compound & space group & system & functional & result & experimental value \\
\hline
Ca$_5$B$_3$O$_9$F & Cm & -0.75% uniaxial strain along [010] & DFT-r2SCAN & volume 12.5 Å³ per atom & unstrained Ca5B3O9F (Cm): volume = 12.59 Å³/atom (diffraction) \\
Bi$_3$S$_3$Te$_2$ & I4/mmm & - & rVV10 & energy of formation -0.13 eV per atom & - \\
ilmenite-type MgGeO$_3$ & - & +1% uniaxial strain along [0001] & DFT-r2SCAN & energy relative to the unstrained cell 0.740 meV/atom; uniaxial stress, positive in tension 2.809 GPa & - \\
WMo5C6 & P-6m2 & - & OFR2 & energy of formation -0.26 eV per atom & - \\
yttrium niobium oxide YNbO$_4$ & P2/c & at 7.5 GPa & DFT-PBEsol & lowest optical phonon at the zone centre (negative if imaginary) 146.4 cm⁻¹; mean electronic relative permittivity 5.061; long-wavelength refractive index (mean over directions) 2.250 & - \\
intermetallic WPd$_2$Ag & P4/mmm & -0.75% biaxial strain in the (001) plane & DFT-HSE06 & calculated band gap 0.00 eV & - \\
CdZnSSe & P3m1 & -2.4% biaxial strain in the (0001) plane, other dimensions held & mBJ & calculated band gap 2.64 eV & Cd0.5Zn0.5S0.5Se0.5 (wurtzite, P63mc): band gap = 2.45 eV (film, 300 K, optical transmission) \\
half-Heusler ZrNiGe & F$\bar{4}$3m & +3% biaxial strain in the (001) plane & evGW0@r2SCAN & calculated smallest direct gap 1.791 eV & - \\
ordered Sn$_{0.2}$Si$_{0.8}$ & C2/m & - & DFT-r2SCAN & density 3.388 g/cm³; mean distance to the nearest neighbour 2.392 Å; lattice constant a 13.28 Å; lattice constant b 3.993 Å; lattice constant c 9.812 Å; β of the conventional cell 119.5 ° & - \\
ordered Ge$_{0.5}$Si$_{0.5}$C & R3m & at 5 GPa & DFT (LDA) & volume 11.1 Å³ per atom & - \\
hafnium zirconium rhodium antimonide HfZrRh$_2$Sb$_2$ & R3m & - & WC & mean electron mass 1.63 electron masses & - \\
MgPb4S5 & R3m & - & DFT-HSE06 & energy of formation -0.60 eV per atom & - \\